First-principles data

scandium orthotantalate in Pc was studied in PBEsol, where its cell volume per atom equals 11 Å³ per atom.

Within PBEsol, niobium tetratelluride in P4/mcc is found to have a cell volume per atom of 29 Å³ per atom. In the lab, it shows a volume of 27.67 Å³/atom (diffraction).

Within MACE-MPA-0 (machine-learned potential), lutetium orthoaluminate in Imma is found to have a cell volume per atom of 10 Å³ per atom.

Within PET-OMat-S (machine-learned potential), scheelite-type zirconium orthogermanate is found to have a cell volume per atom of 11 Å³ per atom. Experiment gives it a volume of 10.41 Å³/atom (diffraction).